With DFT-r2SCAN, we obtain for KMgIrH6 (space group P312) a bulk modulus of 34 GPa. With DFT-r2SCAN, we obtain for K3NaTh2O6 (space group C2/c) a bulk modulus of 63 GPa. With DFT-r2SCAN, we obtain for Ti2Co3Ir3 (space group Pmmm) a bulk modulus of 218 GPa. With DFT-r2SCAN, we obtain for Re2P (space group Pnma) a bulk modulus of 316 GPa. Measurements on Re2P (Pnma) find a bulk modulus of 304 GPa (powder). Calculations on ErPS4 (space group I41/acd) with DFT-r2SCAN yield a bulk modulus of 47 GPa. Calculations on SrNi5As3 (space group Cmcm) with DFT-r2SCAN yield a bulk modulus of 133 GPa. With r2SCAN+U, we obtain for V3O5 (space group P-1) a bulk modulus of 211 GPa. Experimentally, V3O5 (P2/c) has a bulk modulus of 269 GPa (single crystal, isothermal, linear PV fit, diamond anvil cell XRD). Calculations on ScHf2N3 (space group P-3m1) with DFT-r2SCAN yield a bulk modulus of 256 GPa. With DFT-r2SCAN, we obtain for YMnFeSi2 (space group I-4m2) a bulk modulus of 107 GPa. With DFT-r2SCAN, we obtain for Pr5GeSi2 (space group I4/mcm) a bulk modulus of 58 GPa. With DFT-r2SCAN, we obtain for YPt2Au (space group P4/mmm) a bulk modulus of 165 GPa. Calculations on Na2Ti3O7 (space group P21/m) with DFT-r2SCAN yield a bulk modulus of 105 GPa. With DFT-r2SCAN, we obtain for TaIrSn (space group F-43m) a bulk modulus of 198 GPa. Calculations on K3SiSe3 (space group C2/m) with r2SCAN+rVV10 yield a bulk modulus of 23 GPa. Calculations on LaIrPdAs2 (space group P4/nmm) with DFT-r2SCAN yield a bulk modulus of 138 GPa. With DFT-r2SCAN, we obtain for Nb3Fe (space group Pm-3n) a bulk modulus of 172 GPa. With DFT-r2SCAN, we obtain for Ti2Ni (space group I4/mmm) a bulk modulus of 152 GPa. With DFT-r2SCAN, we obtain for NdAu2Al2 (space group P4/nmm) a bulk modulus of 109 GPa. With DFT-r2SCAN, we obtain for Cr3MnRh12 (space group P4/mmm) a bulk modulus of 232 GPa. With DFT-r2SCAN, we obtain for BaCa2Si3O9 (space group P-1) a bulk modulus of 86 GPa. Calculations on Zr3AgO (space group Cmcm) with DFT-r2SCAN yield a bulk modulus of 143 GPa. With DFT-r2SCAN, we obtain for Cu2ZrSeS2 (space group C2/m) a bulk modulus of 61 GPa. Calculations on Pr3RuI3 (space group P21/m) with r2SCAN+rVV10 yield a bulk modulus of 27 GPa. With DFT-r2SCAN, we obtain for LaAg4In2 (space group I4/mmm) a bulk modulus of 80 GPa.